First-principles data

evGW@r2SCAN run on Ge₅S₃SnTe₃ in #1 (remark: doubtful: the step to a band edge, which was taken from another method's bands, may not hold here) finished: computed largest spacing between adjacent energy levels near the Fermi level = 0.281 eV, computed E_LUMO − E_HOMO = 0.281 eV
r2SCAN+rVV10 run on TlCr5S8 in C2/m, neutral S vacancy (site 1 of 4), 28-atom cell (remark: not the ground state) finished: computed largest spacing between adjacent energy levels near the Fermi level = 0.523 eV, computed E_LUMO − E_HOMO = 0.021 eV
DD-PBE0 run on cubic perovskite O₃SiSr finished: computed largest spacing between adjacent energy levels near the Fermi level = 5.723 eV, computed E_LUMO − E_HOMO = 5.723 eV
DD-RSH-CAM run on Zn5STe4 in Cm finished: computed largest spacing between adjacent energy levels near the Fermi level = 2.259 eV, computed E_LUMO − E_HOMO = 2.259 eV
DFT-r2SCAN run on AlIn₃P₃Sb in #8, As replacing Sb, substituted fraction x = 1/4 finished: computed largest spacing between adjacent energy levels near the Fermi level = 0.856 eV, computed E_LUMO − E_HOMO = 0.856 eV
r2SCAN+rVV10 run on AuInZr in #216 finished: computed largest spacing between adjacent energy levels near the Fermi level = 0.587 eV, computed E_LUMO − E_HOMO = 0.587 eV
r2SCAN+rVV10 run on CdP2 in Pna21, Fe substituting for Cd, 25% Fe finished: computed largest spacing between adjacent energy levels near the Fermi level = 0.604 eV, computed E_LUMO − E_HOMO = 0.604 eV; vs experiment: undoped CdP2 (P43212): band gap 2.06 eV (single crystal, 300 K)
DFT-HSE06 run on ZnTe in P6422 finished: computed largest spacing between adjacent energy levels near the Fermi level = 1.341 eV, computed E_LUMO − E_HOMO = 1.341 eV; vs experiment: ZnTe (phase not stated): band gap 2.25 eV (direct, mainly room-temperature values)
DFT-HSE06 run on As₅Ga₆Sb in #156 finished: computed largest spacing between adjacent energy levels near the Fermi level = 0.468 eV, computed E_LUMO − E_HOMO = 0.468 eV
mBJ run on MgAl6HfN8 in C2/m, O substituting for N (site 2 of 4), 1 in 16 finished: computed largest spacing between adjacent energy levels near the Fermi level = 2.192 eV, computed E_LUMO − E_HOMO = 0.000 eV
DFT-HSE06 run on N₃WY in #6, O replacing N (site 2 of 3), substituted fraction x = 1/21 finished: computed largest spacing between adjacent energy levels near the Fermi level = 0.990 eV, computed E_LUMO − E_HOMO = 0.000 eV
DFT-PBEsol run on In3GaP4 in P-4m2, B substituting for Ga, 1 in 4 finished: computed largest spacing between adjacent energy levels near the Fermi level = 0.617 eV, computed E_LUMO − E_HOMO = 0.617 eV; vs experiment: In0.75Ga0.25P (P63mc): band gap 1.6 eV (nanostructure, 10 K, photoluminescence assigned to band-to-band emission)
DFT-HSE06 run on Ag₃Ca₂O₆Ru in #12 (remark: not the ground state) finished: computed largest spacing between adjacent energy levels near the Fermi level = 1.508 eV, computed E_LUMO − E_HOMO = 1.508 eV, largest atomic spin magnetic moment = 2.194 μB
DFT-r2SCAN run on K₂P₃ in #69, As replacing P (8-fold site), doped with 16.7% arsenic finished: computed largest spacing between adjacent energy levels near the Fermi level = 0.853 eV, computed E_LUMO − E_HOMO = 0.853 eV
DFT-HSE06 run on thortveitite-type Mn2P2O7 in C2/m, Au substituting for Mn, 1 in 8 (remark: not the ground state) finished: computed largest spacing between adjacent energy levels near the Fermi level = 2.778 eV, computed E_LUMO − E_HOMO = 0.985 eV, net spin magnetisation per cell = 36 μB, largest atomic spin magnetic moment = 4.455 μB
optB88-vdW run on Ag₂MgSSe₃Si in #8, Hg replacing Ag, substituted fraction x = 1/8 (remark: doubtful) finished: computed largest spacing between adjacent energy levels near the Fermi level = 0.395 eV